formula & symmetry & case & method & result & measured \\
\hline
monoclinic ordered GeS$_{0.2}$Se$_{0.2}$Te$_{0.6}$ & Cm & [010] axis strained by +3%, remaining dimensions unchanged & PBE & m$_{h}$* (harmonic average over directions) 0.209 m0; energy difference ΔE with respect to the unstrained lattice 5.720 meV atom⁻¹; uniaxial stress (+ tensile, − compressive) 2.476 GPa & - \\
Hf$_{3}$P$_{2}$S$_{3}$ & #189 & +1.2% uniaxial strain along [11-20] & PBEsol & cell volume per atom 18.8 Å3/atom & - \\
corundum-type Cr$_{2}$O$_{3}$ & - & -2% biaxial strain in the (10-10) plane & PBEsol & conduction-band effective mass 2.01 m0 & - \\
V$_{2}$Ti$_{2}$HfN$_{5}$ & #166 & +1.6% uniaxial strain along [0001] & PBEsol & cell volume per atom 9.4 Å3/atom & - \\
Ag$_{2}$LiSb & #225 & - & PBE & density of states within about 0.2 eV of the Fermi energy 0.118 states/eV per atom & - \\
CrLi$_{2}$O$_{4}$ & #63 & - & r²SCAN & cell volume per atom 10.7 Å3/atom & CrLi2O4 (R-3): volume 12.68 Å³/atom (diffraction) \\
Ru$_{3}$LaSi$_{2}$ & #191 & - & PBEsol & formation energy from the elements -0.65 eV per atom & - \\
HgY & #221 & - & r²SCAN & cell volume per atom 25.5 Å3/atom & volume 24.92 Å³/atom (diffraction) \\
Sn$_{2}$Li$_{2}$O$_{5}$ & #37 & +1.5% uniaxial strain along [010] & MACE-MPA-0 (machine-learned potential) & cell volume per atom 15.8 Å3/atom & - \\
M'-type TaYO$_{4}$ & - & - & HSE06@PBE & calculated band-gap energy 5.93 eV & optical gap 5.1 eV (at an unstated temperature, from absorption and luminescence, on a powder) \\
V$_{3}$TiO$_{8}$ & #10 & - & CHGNet 0.3.0 (machine-learned potential) & softest optical mode frequency at q = 0 (negative if unstable) -79.92 1/cm & - \\
FeVP$_{2}$S$_{6}$ & #5 & +2% biaxial strain in the (001) plane & r2SCAN+rVV10 & net spin moment 0.10 μ_B/atom & - \\